Computed values

Compound & Space group & System & Method & Result & measured \\
\hline
HfSnS$_{3}$ & Pnma, no. 62 & - & a learned potential, on slabs that it relaxed and DFT didn't & mean surface energy γ of the equilibrium morphology (slabs relaxed by ML force field, not by DFT) 0.34 J/m^2; surface area share of the dominant form in the equilibrium morphology (slabs relaxed by ML potential, not DFT) 38 %; equilibrium morphology flatness from MLFF-optimised slabs without DFT re-optimisation 1.31; elongation of the Wulff polyhedron based on surface slabs relaxed by a machine-learned force field instead of DFT 2.41; sphericity of the equilibrium crystal shape from slabs relaxed with a machine-learning potential rather than DFT 0.81 & - \\
AcRhSi$_{3}$ & I4mm, no. 107 & - & DFT (r2SCAN) & net magnetization 0.00 μB per atom & - \\
ErScNi & Pmc2$_{1}$, no. 26 & (010) facet, alternative slab cut, spin polarization off & DFT (r2SCAN) & surface energy 1.23 J/m^2 & - \\
Co2FeSi & Cmcm & - & DFT (r2SCAN) & modulus of rigidity (G) 119 GPa; Young modulus 302 GPa & - \\
Ti3VC3N & I4132 & (100) surface & DFT (r2SCAN) & WF 3.73 eV & - \\
MgHgS2 & I-42d & - & r2SCAN+rVV10 & density 5.01 g/cm3; energy above the lowest-energy combination of other phases 55 meV atom⁻¹; cohesive energy (E$_{coh}$) 3.09 eV per atom & - \\
MgNi2O3 & Fm-3m & - & DFT (r2SCAN) & net magnetization 0.00 μB per atom & - \\
YBiTe & P4/nmm & - & DFT (r2SCAN) & mean atomic volume 30.0 Å3/atom & - \\
Hg$_{3}$TeSe$_{2}$ & Cc, no. 9 & - & r2SCAN+rVV10 & mean atomic volume 30.8 Å3/atom & - \\
WRh$_{4}$Zn$_{3}$ & P4/mmm, no. 123 & - & DFT (r2SCAN) & mean atomic volume 13.7 Å3/atom & - \\
La2Y68Hf3Mo11O144 & P-1 & - & DFT (r2SCAN) & calculated energy band gap 2.49 eV & - \\
Cd$_{3}$Zn$_{4}$Al$_{4}$Se$_{12}$ & P1, no. 1 & - & DD-r2SCANH with spin-orbit coupling & DD-r2SCANH minimum direct gap minus fundamental gap 0.08 eV & - \\
Rb$_{2}$Sn$_{2}$O$_{3}$ & I2$_{1}$3, no. 199 & - & r2SCAN+rVV10 & E$_{f}$ -1.62 eV per atom & - \\
CoNi$_{6}$Ge & Fm$\bar{3}$m, no. 225 & (111) facet & DFT (r2SCAN) & surface energy 1.91 J/m^2 & - \\
SeO$_{2}$ & Ama2, no. 40 & - & hybrid DFT (HSE06) & calculated smallest direct gap 5.57 eV & - \\
K$_{8}$Sc$_{9}$Zr$_{18}$O$_{18}$N$_{18}$ & P3m1, no. 156 & - & DFT (r2SCAN) & E$_{f}$ -2.49 eV per atom & - \\
Ta2V3B12 & C2/m & (001) surface & DFT (r2SCAN) & surface energy 1.05 J/m^2 & - \\
LiBiTiO$_{4}$ & P2/c, no. 13 & - & r2SCAN+rVV10 & DOS effective mass of electrons m$_{de}$ 2.60 mₑ; m*$_{DOS}$,h 4.57 mₑ; closest approach in energy of the next band to the lowest conduction band in the vicinity of the CBM 0.00 eV; lightest principal electron mass 0.69 mₑ; splitting between the spin-up and spin-down conduction band minima 0.00 eV; energy of the next band above the CBM at the same k-point, relative to the CBM 0.01 eV & - \\
YSc$_{3}$Zr$_{10}$O$_{26}$ & P$\bar{1}$, no. 2 & - & r2SCAN+rVV10 & E$_{f}$ -3.80 eV per atom & - \\
HfTiIr$_{2}$Pt$_{4}$ & I4/mmm, no. 139 & - & DFT (PBEsol) & modulus of rigidity (G) 148 GPa; Young modulus 378 GPa & - \\
orthorhombic BaF$_{2}$ & Pnma, no. 62 & - & hybrid DFT (HSE06) & calculated smallest direct gap 9.11 eV; bandgap calculated with spin–orbit coupling (SOC) 9.07 eV & BaF2 (Fm-3m): smallest direct gap = 11.0 eV (far-UV reflectance); BaF2 (cubic fluorite, Fm-3m): band gap = 11.0 eV \\
Zn$_{2}$H$_{2}$O & I$\bar{4}$m2, no. 119 & - & an optimally tuned hybrid (PBE-based, with a spin-orbit correction) & calculated energy difference ΔE$_{g}$ between the smallest direct and fundamental band gaps using the optimally tuned (OT) hybrid 0.67 eV & - \\
Sr$_{3}$Pd$_{2}$O$_{5}$ & Immm, no. 71 & - & hybrid DFT (HSE06) & calculated energy band gap 1.46 eV & - \\
Hf$_{3}$B$_{4}$N & P6$_{3}$/mmc, no. 194 & - & DFT (r2SCAN) & E$_{f}$ -1.25 eV per atom & - \\